DFT (LDA) gives cubic ordered Sn₀.₈₇₅Si₀.₁₂₅ (P4̄3m, cubic) a mean density of states in a window of roughly ±0.2 eV centred on E_F of 0.067 states/eV per atom.
SevenNet-0 (machine-learned potential) gives tetragonal Rh₄NiPtAl₆ (I4/mmm, tetragonal) a cell volume per atom of 13.6 Å³/atom.
LAK predicts that TiRh2Pd (P4/mmm) has a cell volume per atom of 14.9 Å³/atom.
PET-MAD-S 1.6+D3(BJ) (machine-learned potential) gives triclinic Ca₄ZnHg₃As₄ (P1, triclinic) a ΔE_f of -0.83 eV atom⁻¹.
r²SCAN-L gives cubic Hf₂RuPd (Fm3̄m, cubic) a calculated bandgap energy of 0.00 eV.
PBEsol+DMFT predicts that FeGa3 (P42/mnm) has a largest screened d-shell local moment in the paramagnetic phase of 0.042 μ_B and a maximum short-time (τ = 0) d-shell moment of 1.669 μ_B.
DFT-PBEsol predicts that trigonal Hf₂S (P3̄m1, trigonal) has a stiffness matrix element C13 of 116.0 GPa, a stiffness matrix element C33 of 232.4 GPa, a stiffness matrix element C44 of 100.5 GPa, a Poisson's ratio (Hill) of 0.310, a longitudinal sound velocity v_l (polycrystalline) of 4.498 km/s and a polycrystalline transverse sound velocity of 2.360 km/s.
DFT-PBEsol gives tetragonal Al₂GeTe (I4̄2d, tetragonal) a ΔE_f of -0.15 eV atom⁻¹.
SG4 predicts that orthorhombic Cd₃HgSSe₃ (Amm2, orthorhombic) has a cell volume per atom of 27.5 Å³/atom.
SevenNet-0 (machine-learned potential) gives orthorhombic CoSi (Pnma, orthorhombic) (ε_[010] = +0.5%, uniaxial) a softest optical mode frequency at q = 0 (negative if unstable) of 121.0 1/cm.
PBEsol+DMFT gives monoclinic VF₂Cl₂ (P2/c, monoclinic) (at a pressure of 6 GPa) a largest screened d-shell local moment in the paramagnetic phase of 1.041 μ_B and a maximum short-time (τ = 0) d-shell moment of 1.592 μ_B.
DFT-r2SCAN predicts that monoclinic Mn₂As₂O₇ (C2/m, monoclinic) (remark: not the ground state) has a cell volume per atom of 12.6 Å³/atom. In experiments on Mn2As2O7 (C2/m), the volume is 12.57 Å³/atom (295 K, diffraction).
DFT-PBEsol gives monoclinic MoP₂ (C2/m, monoclinic) a ΔE_f of -0.62 eV atom⁻¹.
DFT (LDA) gives tetragonal KLiMgSe₂ (I4̄m2, tetragonal) a ΔE_f of -1.30 eV atom⁻¹.
MACE-MPA-0 (machine-learned potential) predicts that tetragonal ZrPtAg (I4mm, tetragonal) has a B_0 of 143 GPa.
DFT-r2SCAN predicts that AgCd2AlS4 (I-42m) has a cell volume per atom of 23.3 Å³/atom.
DFT-r2SCAN predicts that CaC2-type BaO₂ has a cell volume per atom of 16.6 Å³/atom. In the lab, BaO2 (I4/mmm) shows a volume of 16.52 Å³/atom (diffraction).
DFT-r2SCAN gives MgGeP2 (P-4m2) a mass per unit volume of 3.013 g/cm³, a nearest-neighbor distance averaged over all atoms of 2.394 Å, a unit cell dimension a of 3.846 Å, a c-axis length of 5.921 Å and a Mg-site bond length averaged over the 4 nearest neighbours of 2.497 Å. Experiment gives MgGeP2 (sphalerite, F-43m) a density of 2.92 g/cm³ (298 K, X-ray).
DFT-HSE06 gives orthorhombic ordered Ba₀.₇₅Ca₀.₂₅Te (Cmmm, orthorhombic) a calculated minimum direct band gap of 2.302 eV.
PET-MAD-S 1.6 (machine-learned potential) predicts that triclinic ZnTlAlSe₃Te (P1, triclinic) has a softest optical mode frequency at q = 0 (negative if unstable) of 58.06 1/cm.
DFT-PBEsol predicts that BiSeO (I4/mmm) (+2% uniaxial strain along [001]) has an average lateral strain of -0.406 %.
DFT-PBEsol predicts that tetragonal Mg₃SnTe₄ (P4/mmm, tetragonal) has a B_0 of 49 GPa.
DFT-HSE06 gives Pb6S3SeTe2 (C2/m) a calculated bandgap energy of 0.90 eV.
r²SCAN+SOC predicts that PdAs2 (C2/c) (remark: doubtful: it includes the strain energy of another functional's geometry) has a ΔE_f of -0.34 eV atom⁻¹.
mBEEF gives monoclinic Hg₃Ga₃Sb₂AsTe₃ (Cm, monoclinic) a mean density of states in a window of roughly ±0.4 eV centred on E_F of 0.062 states/eV per atom.
DFT-PBEsol predicts that hexagonal Au₆InSn (P6̄m2, hexagonal) (remark: without LO-TO splitting) has a highest Γ-point phonon frequency of 146 1/cm.
WC gives CsCl-type RuSi (ε_[111] = -3.6%, uniaxial) a mean density of states in a window of roughly ±0.2 eV centred on E_F of 0.095 states/eV per atom.
DFT-r2SCAN predicts that PdAlO2 (P63/mmc) (on the lattice of PdGaO2) has a phonon resistivity ρ_ph perpendicular to c at T = 300 K of 4.463 micro-ohm cm, a ρ_ph(300 K) along c of 84.45 micro-ohm cm, an e-ph coupling constant of 0.084 and an electron mean free path (EMFP) at 300 K of 38.89 nm.
DFT-PBEsol predicts that η-AuSn4 (Ccce) (-1.6% uniaxial strain along [001]) (remark: without LO-TO splitting) has a highest Γ-point phonon frequency of 142 1/cm.
DFT-PBEsol gives tetragonal HfO₂ (P4₂/nmc, tetragonal) (at a pressure of 7.5 GPa) (remark: doubtful: two programs disagree under PBEsol) an average lattice thermal conductivity at 300 K of 7.567 W/(m K), a lattice contribution to the thermal conductivity normal to the c axis at 300 K of 8.263 W/(m K), a κ_L along the c axis at 300 K of 6.176 W/(m K) and an isotropic average of the lattice thermal conductivity tensor at 300 K in the absence of isotopic disorder of 7.577 W/(m K). In experiments on HfO2 (monoclinic, P21/c) at ambient pressure, the thermal conductivity is 1.14 W/(m K). In experiments on HfO2 (phase not stated) at ambient pressure, the thermal conductivity is 1.14 W/(m K) (298 to 698 K).
optB88-vdW gives hexagonal FeNiP (P6̄2m, hexagonal) a calculated bandgap energy of 0.00 eV.
PBEsol+DMFT gives tetragonal Nb₅Co (P4/mmm, tetragonal) a largest screened d-shell local moment in the paramagnetic phase of 0.386 μ_B, a maximum short-time (τ = 0) d-shell moment of 1.755 μ_B and a m*/m_band of 1.234.